When Mg4SnSiO8 [F-43m] is calculated with GGA-PBE, the bulk elastic modulus is 150 GPa.

When BiSbO4 [#88] (at 7.5 GPa) is calculated with GGA-PBE, the a-axis length is 5.315 Å, the c lattice constant is 11.27 Å, the crystal density is 8.238 g/cm3, the nearest-neighbor distance averaged over all atoms is 1.999 Å, the d_min(Bi–first shell) is 2.392 Å and the longest center-to-vertex distance in the Bi coordination polyhedron is 2.457 Å.

We ran MACE-MPA-0 (machine-learned potential) on O3-CoLiO2 and found that its atomic volume is 8 Å^3/atom. In the lab, CoLiO2 (R-3m) shows a volume of 8.04 Å³/atom (298 K, diffraction).

When a nanosheet of PtSSe is calculated with HSE03 (remark: doubtful), the electron affinity (EA) is 4.0 eV.

When MnCdSeTe [#160] (ferromagnetic) is calculated with GGA-PBEsol, the harmonic average of the effective mass of holes over crystal directions is 0.128 m_0 and the maximum site-projected spin moment is 4.298 μ_B.

We ran GLLB-SC on 2H-WSe2 [P63/mmc] (-3% biaxial strain in the (0001) plane, other dimensions held) and found that its electron band mass is 0.38 m_0.

We ran DFT-LDA on ilmenite-type MnGeO3 ([0001] axis strained uniaxially by -3.6%) and found that its net magnetic moment μ is 0.0 μB per atom.

When SiC2 [#164] is calculated with GGA-PBEsol, the a-axis length is 2.914 Å, the c lattice constant is 7.423 Å, the crystal density is 3.170 g/cm3, the nearest-neighbor distance averaged over all atoms is 1.631 Å, the d_min(Si–first shell) is 1.831 Å and the longest center-to-vertex distance in the Si coordination polyhedron is 1.831 Å.